Computed values

Crystal  Space group  System  Method  Remark  Result  measured
Zr$_{3}$NbTi$_{4}$Si$_{8}$  Pmm2  +0.8% equibiaxial strain in (001)  PBE  -  unit-cell parameter a 3.768 angstrom; lattice parameter b 7.702 angstrom; c-axis lattice parameter 8.918 angstrom; ρ 5.021 g/cm³; ⟨d$_{NN}$⟩ 2.666 angstrom; shortest bond length from Zr to its first coordination sphere 2.738 angstrom  -
RuCoAl2  P4/mmm  -1.6% biaxial strain in the (001) plane  SevenNet-l3i5 (machine-learned potential)  -  softest optical mode frequency at q = 0 (negative if unstable) 141.8 cm^-1  -
PdNi$_{6}$AuIn$_{4}$  Pmm2  -  AM05  -  theoretical VBM–CBM gap 0.00 eV  -
K2BaSi4  Ima2  -0.75% biaxial strain in the (001) plane  CHGNet 0.3.0 (machine-learned potential)  doubtful: it relaxed to a cell whose proportions differ from the given one's by over 8%  energy relative to the unstrained structure 0.235 meV per atom; mean in-plane normal stress in the tension-positive convention -0.174 GPa  -
AuCu$_{3}$Sn$_{4}$  P2/m  +1% equibiaxial strain in (001)  WC  -  theoretical VBM–CBM gap 0.00 eV  -
MnFePtNi9  Amm2  +4.5% uniaxial strain along [100]  PBEsol  -  unit-cell parameter a 3.684 angstrom; lattice parameter b 4.935 angstrom; c-axis lattice parameter 14.80 angstrom; ρ 10.30 g/cm³; ⟨d$_{NN}$⟩ 2.425 angstrom; shortest bond length from Ni to its first coordination sphere 2.394 angstrom  -
KLiTe  P4/nmm  +2% equibiaxial strain in (001), other strain components zero  PBE  -  ⟨d$_{NN}$⟩ 3.126 angstrom; shortest bond length from K to its first coordination sphere 3.572 angstrom; d$_{max}$ from K to its first coordination shell 3.659 angstrom  -
Hf$_{4}$ZnSn  C2/m  +3% equibiaxial strain in (001), other strain components zero  PBEsol  -  ⟨d$_{NN}$⟩ 2.979 angstrom; shortest bond length from Sn to its first coordination sphere 3.030 angstrom; d$_{max}$ from Sn to its first coordination shell 3.755 angstrom  -
NbWCN  Pmma  -3% equibiaxial strain in (001)  r2SCAN  doubtful  energy relative to the unstrained structure 46.43 meV per atom  -
In$_{2}$MnZrTe$_{4}$  I$\bar{4}$2m  -  PET-OMat-S (machine-learned potential)  -  formation energy per atom -0.36 eV/atom  -
AlCu  P$\bar{6}$m2  +1% strain applied along the [1$\bar{1}$00] axis  AM05  -  near-Fermi-level density of states (DOS, window half-width ≈ 0.2 eV) 0.242 states/eV per atom; average electron speed at the Fermi level 8.282 10⁵ m/s; energy relative to the unstrained structure 0.271 meV per atom; uniaxial stress σ (positive in tension) 0.978 GPa  -
Zn$_{4}$Bi$_{2}$S  P4/mmm  -  WC  -  near-Fermi-level density of states (DOS, window half-width ≈ 0.2 eV) 0.402 states/eV per atom  -
proustite silver thioarsenite  -  -3.6% equibiaxial strain in (0001), other strain components zero  r2SCAN  -  electron effective mass m* 0.50 m_0  -
SnGe$_{3}$  P3m1  -  PBEsol  -  softest optical mode frequency at q = 0 (negative if unstable) 37.12 cm^-1  -
Sr$_{2}$TiNbO$_{6}$  P4/mmm  +0.8% equibiaxial strain in (100)  CHGNet 0.3.0 (machine-learned potential)  -  energy relative to the unstrained structure 1.295 meV per atom; mean in-plane normal stress in the tension-positive convention 1.933 GPa  -
LaMn$_{2}$Ge$_{2}$  I4/mmm  strained +2.25% in shear between [001] and [100]  PBE  -  ⟨d$_{NN}$⟩ 2.583 angstrom; shortest bond length from La to its first coordination sphere 3.178 angstrom; d$_{max}$ from La to its first coordination shell 3.490 angstrom  -
CaMn$_{2}$Pb$_{2}$  I4/mmm  AFM, alternating (001) planes  WC  -  theoretical VBM–CBM gap 0.00 eV  -
MnP-type nickel germanide  -  +2% equibiaxial strain in (001)  MACE-MPA-0 (machine-learned potential)  -  energy relative to the unstrained structure 5.682 meV per atom; mean in-plane normal stress in the tension-positive convention 3.233 GPa  -
MgNiO$_{2}$  R$\bar{3}$m  -  PET-OMat-S (machine-learned potential)  -  softest optical mode frequency at q = 0 (negative if unstable) 225.7 cm^-1  -
cubic strontium titanate  Pm$\bar{3}$m  +3% equibiaxial strain in (001)  PBEsol  -  energy relative to the unstrained structure 22.93 meV per atom; mean in-plane normal stress in the tension-positive convention 10.03 GPa  -
NiO  R-3m  -  r2SCAN+rVV10  -  magnetic moment 0.00 μB/atom  -
GaAl$_{3}$O$_{6}$  R3  +1.5% equibiaxial strain in (11$\bar{2}$0), other strain components zero  PBEsol  -  electron effective mass m* 0.36 m_0  -
hexagonal Fe$_{3}$Sn  -  -  PBE  -  ρ 8.529 g/cm³; ⟨d$_{NN}$⟩ 2.537 angstrom; unit-cell parameter a 5.467 angstrom; c-axis lattice parameter 4.307 angstrom; average Fe-site bond length (12 nearest neighbors) 2.689 angstrom  a = 5.462, c = 4.349 Å (powder XRD)
tetragonal BaCu$_{2}$S$_{2}$  -  under uniaxial strain of +2% in the [100] direction, other dimensions fixed  PET-MAD-S 1.6 (machine-learned potential)  -  energy relative to the unstrained structure 3.347 meV per atom; uniaxial stress σ (positive in tension) 2.723 GPa  -
Ga$_{3}$Al$_{3}$As$_{5}$Sb  Cm  -  HSE06@PBE  -  theoretical E$_{g}$^dir 1.267 eV  -
PbZnSe$_{2}$  P3m1  external pressure of 4 GPa  PBE0@PBE  -  theoretical VBM–CBM gap 1.49 eV  -
cubic lanthanum aluminate  Pm$\bar{3}$m  -  r2SCAN  -  theoretical E$_{g}$^dir 4.104 eV  LaAlO3 (perovskite, R-3c): band gap = 5.6 eV
La$_{2}$ReO$_{5}$  P4/n  -  r2SCAN+D3(BJ)  -  electron effective mass m* 1.17 m_0  -
HfGe3O8  P2  -  SCAN  -  electron effective mass m* 0.34 m_0  -
Ga6NP5  C222  -1.2% biaxial strain in the (001) plane  PBE  doubtful  electron effective mass m* 0.11 m_0  -
Ge$_{3}$Si$_{3}$N$_{8}$  C2  -0.5% strain applied along the [100] axis  HSE06@PBE  -  theoretical E$_{g}$^dir 4.363 eV  -
ZrPtSb2Cl2  P2/m  -  optB88-vdW  doubtful  near-Fermi-level density of states (DOS, window half-width ≈ 0.2 eV) 0.339 states/eV per atom  -